## gamma-InSe, biaxial ε∥ = +1%, (0001) plane
rVV10 results
volume: 31.0 Å³ per atom

## SnGe in Imm2
DFT (LDA) results
density of states within about 0.2 eV of the Fermi level: 0.118 states/eV per atom

## GdO in R3m
DFT-PBEsol results
volume: 18.7 Å³ per atom

## chlorargyrite (AgCl)
DFT (LDA) results
theoretical smallest direct gap: 3.138 eV
experimental value: smallest direct gap = 5.1 eV (roughly, at an unstated temperature, from the absorption edge)

## ScInN2 in R-3m, +3% uniaxial deformation along [0001], cell otherwise fixed
DFT (r2SCAN) results
static dielectric constant: 48.3

## TiGeC2 in P3m1
SevenNet-l3i5 (machine-learned potential) results
remark: without LO-TO splitting
highest zone-center phonon frequency: 646 cm⁻¹

## CuGaS2 in R-3m
revTPSS results
theoretical band gap: 0.00 eV
experimental value: CuGaS2 (chalcopyrite, I-42d): band gap = 2.4 eV (300 K)

## KSb2 in Fd-3m
MACE-MPA-0 (machine-learned potential) results
longitudinal speed of sound in a polycrystal: 3.267 km/s
transverse speed of sound in a polycrystal: 1.589 km/s
elastic Debye temperature: 166.8 K

## LiMnVF6 in P4_2nm, under biaxial strain of -2.25% in the (110) plane, other dimensions fixed
DFT-PBEsol results
density of states within about 0.4 eV of the Fermi level: 0.446 states/eV per atom
spin polarisation near the Fermi level: 100 %
largest spin moment on one atom: 3.989 μB
energy relative to the unstrained cell: 7.268 meV/atom
mean in-plane stress, positive in tension: -4.805 GPa

## SrMgF4 in Cmc2_1, biaxial ε∥ = +2%, (001) plane
DFT-PBE results
remark: doubtful
hole mass (harmonic mean over directions): 7.944 m_e

## CdHgSTe in P3m1, -0.5% [0001] uniaxial strain
SevenNet-0+D3(BJ) (machine-learned potential) results
volume: 30.2 Å³ per atom

## Si2GeN4 in P2_1/m, shear strain of +3.6% between the [100] and [010] directions
GFN1-xTB (tight binding) results
hole mass (harmonic mean over directions): 2.062 m_e
energy relative to the unstrained cell: 2.795 meV/atom
shear stress: 2.102 GPa